First-principles data

[r2SCANh] ordered Hf0.6Ti0.4S0.4Se1.6 [C2/m, monoclinic], V_Hf^0 center (next to 6 Se), 45-atom cell (remark: doubtful: the cell, or its vacuum, may be too small for this result): theoretical width of the largest electronic gap close to EF = 0.993 eV, theoretical energy separation between the highest filled and lowest empty states = 0.993 eV
[r2SCAN] Zr5NbC6 [C2/m, monoclinic], N_C center (site 2 of 2), 1 in 18: cell parameter a = 5.710 angstrom, b lattice parameter = 9.890 angstrom, lattice constant c = 5.714 angstrom, mean distance between the dopant and its 6 nearest neighbours = 2.340 angstrom, lattice volume change on a per-atom basis = -0.343 %
[HISS] (110) MgVRu2 surface [P4/mmm, tetragonal], 8.4 Å film: theoretical E_gap = 0.00 eV
[HSEsol] La2Pd2Pb [P4/mbm, tetragonal], Al_Pb center, 1 in 6: DOS within ~0.4 eV of EF = 0.474 states/eV per atom
[HSE06] RbK2I3 [Immm], Ba substituting for K, 1 in 10: theoretical width of the largest electronic gap close to EF = 4.653 eV, theoretical energy separation between the highest filled and lowest empty states = 0.000 eV
[SG4] In7AsSb6 [I-4m2, tetragonal], Sb_i^0 center, 28-atom cell, from the pure elements (remark: doubtful: it includes the strain energy of another functional's geometry): ΔEf = 1.66 eV
[HSE06] ZrS [P4/nmm, tetragonal], Pd_Zr center, 1 in 16 (remark: doubtful: the cells may differ in a second way, such as a distortion that only some of them made, so their differences needn't come from the stated change): ΔE_sub = 0.90 eV
[PBEsol] RhCo7 [P-6m2, hexagonal], Ir_Co center (site 1 of 3), 1 in 21: DOS within ~0.4 eV of EF = 1.193 states/eV per atom, electron spin polarization in an energy window around EF = -15.79 %, net μ_spin per cell = 34.27 Bohr magnetons, maximum local spin moment = 1.728 Bohr magnetons
[r2SCAN] Pd5Au2Al [I4/mmm, tetragonal], V_Pd^0 center (next to 4 Al and 8 Pd), 32-atom cell: average outward breathing displacement of the defect's nearest neighbours = -0.069 angstrom, maximum atomic displacement in the host lattice = 0.142 angstrom
[r2SCAN] U2Ru2Sn [P4/mbm, tetragonal]: cell parameter a = 7.528 angstrom, lattice constant c = 3.465 angstrom, crystal density = 13.48 g cm⁻³, mean distance to the closest neighbouring atom = 2.746 angstrom, min. internuclear distance = 2.702 angstrom; vs observed: a = 7.482 Å (X-ray diffraction)
[PBEsol] Ta3RhCo8 [P2/m, monoclinic], Zr_Ta center (next to 10 Co and 2 Rh), 1 in 6: ΔE_sub = 0.24 eV
[MS1] ordered In0.5Ga0.5As [R3, rhombohedral], As_i^0 center, 32-atom cell: theoretical energy separation between the highest filled and lowest empty states = 0.000 eV
[vdW-DF-cx] MgY2Au, film, in (110) orientation,, about 8 Å thick, with Pd for the outermost Au (remark: doubtful): DOS within ~0.2 eV of EF = 1.084 states/eV per atom
[LDA] (110) CoFe surface [Pm-3m, cubic], 7.9 Å film: DOS within ~0.2 eV of EF = 0.770 states/eV per atom, electron spin polarization in an energy window around EF = -50.49 %, maximum local spin moment = 2.757 Bohr magnetons, MCA energy (positive for easy-axis anisotropy) = 0.044 meV/atom, MCA energy per film area (positive: easy axis, negative: easy plane) = 0.527 mJ/m², orbital moment of the most magnetic element = 0.064 Bohr magnetons
[r2SCAN] (100) LuCoO3 perovskite surface, 8.1 Å film: theoretical E_gap = 0.66 eV
[PBEsol] V8Ga4BC3 [R3m, rhombohedral]: atomic volume = 11.8 A^3/atom
[LDA] (110) Rb3TaSe2Po2 surface [Fmm2, orthorhombic], 17.0 Å film: ionisation energy = 4.83 eV
[r2SCAN] Au2In2SnBi [R3m], (11-20) surface, 9.3 Å film: electron work function = 4.26 eV
[r2SCAN] orthorhombic Cu2GeSe3 [Imm2], (010) surface, 5.8 Å film: surface formation energy = 0.35 J/m²
[HSE06] (001) Y2AgSe surface [Cmcm, orthorhombic], 8.3 Å film: theoretical E_gap = 0.00 eV
[PBEsol+SOC] UPtAl [P-62m], (10-10) surface, 5.9 Å film (remark: doubtful: the cells may be in different spin or electronic states, so their differences needn't come from the stated change): surface formation energy = 1.95 J/m²
[WC] (001) Ca4PtAu surface [C2/c, monoclinic], 5.5 Å film: electron work function = 1.90 eV
[PBEsol] Cs2CuMnI6 [I4/mmm, tetragonal]: Debye temperature from elastic constants = 122.7 K
[SevenNet-0 (machine-learned potential)] Ca2RuH6 [Fm-3m, cubic]: longitudinal acoustic velocity (polycrystalline average) = 4.784 km s⁻¹, transverse sound velocity vt of the polycrystalline aggregate = 2.432 km s⁻¹, Debye temperature from elastic constants = 370.2 K